At the PW91 level, VTaO4 (Cmmm, #65) shows a magnetic moment of 0.33 μ_B/atom.
According to DFT-r2SCAN, Mg2Fe9ZnO16 (C222, #21) has a magnetic moment of 0.15 μ_B/atom.
At the SCAN level, Fe3Co2Ni (P4/mmm, #123) (shear strain of +5.4% between the [100] and [001] directions) shows a magnetic moment of 2.24 μ_B/atom.
At the LAK level, CrMoC2 (P4/mmm) shows a magnetic moment of 0.52 μ_B/atom.
According to DFT (LDA), AuMn2CoO4 (Pmmm, #47) has a magnetic moment of 1.13 μ_B/atom.
At the DFT-PBEsol level, NiPd (Pm-3m, #221) (under 1.5 GPa) shows a magnetic moment of 0.46 μ_B/atom.
According to DFT-PBEsol, Fe2PtNi (Pmmm, #47) (+1.6% biaxial strain in (010), no Poisson relaxation) has a magnetic moment of 1.62 μ_B/atom.
At the PBE+U level, EuSrGd4O8 (Pmc21, #26) shows a magnetic moment of 2.50 μ_B/atom.
According to DFT-r2SCAN, caesium nickel chloride (CsNiCl3) (P63/mmc, #194) (-1.2% uniaxial deformation along [0001]) has a magnetic moment of 0.40 μ_B/atom.
According to DFT-r2SCAN, bcc Fe (Im-3m) has a magnetic moment of 2.68 μ_B/atom. When it is measured, the saturation moment per atom is 2.2 μB (bcc).
According to DFT-PBE, Ruddlesden-Popper Sr3Fe2O6 (I4/mmm) (+2.4% biaxial strain in the (110) plane) has a magnetic moment of 0.79 μ_B/atom.
At the DFT (LDA) level, Pd2MnPt3Ni2 (Cmmm, #65) shows a magnetic moment of 0.63 μ_B/atom.
According to DFT-PBE, RuFe2Co (P4/mmm, #123) has a magnetic moment of 2.03 μ_B/atom.
At the DFT-PBEsol level, W2RuFe3 (Ama2, #40) shows a magnetic moment of 0.37 μ_B/atom.
At the DFT (LDA) level, CrNiAs (P-62m, #189) (-1.5% uniaxial deformation along [11-20]) shows a magnetic moment of 0.40 μ_B/atom. In experiments on unstrained CrNiAs (P-62m), the saturation moment per atom is 0.3713 μB (powder, 4.2 K, SQUID magnetometry).
According to PBE+U, K2CaCo2F8 (R-3m, #166) has a magnetic moment of 0.46 μ_B/atom.
According to DFT-PBE, RuPb2TaO6 (Fm-3m, #225) (under biaxial strain of -1% in the (111) plane) has a magnetic moment of 0.10 μ_B/atom.
According to rev-vdW-DF2, tolbachite (copper dichloride) has a magnetic moment of 0.00 μ_B/atom.
At the DFT-PBE level, TbN (Fm-3m) shows a magnetic moment of 3.03 μ_B/atom. In the lab, TbN (Fm-3m) shows a saturation moment per atom of 3.15 μB (0 K).
According to DFT-PBEsol, VNbO4 (I-4m2, #119) has a magnetic moment of 0.30 μ_B/atom.
According to DFT-PBE, Gd2Au2GaBi (P-6m2, #187) has a magnetic moment of 2.41 μ_B/atom.
According to PW91, WTi3O8 (C222, #21) (+3% biaxial strain in (010), no Poisson relaxation) has a magnetic moment of 0.11 μ_B/atom.
At the DFT-PBE level, Sr2RuNbO6 (C2/m, #12) (+2% uniaxial deformation along [010]) shows a magnetic moment of 0.10 μ_B/atom.
At the PW91 level, a 2D sheet of ordered MnPS1.5Te1.5 shows a magnetic moment of 0.88 μ_B/atom.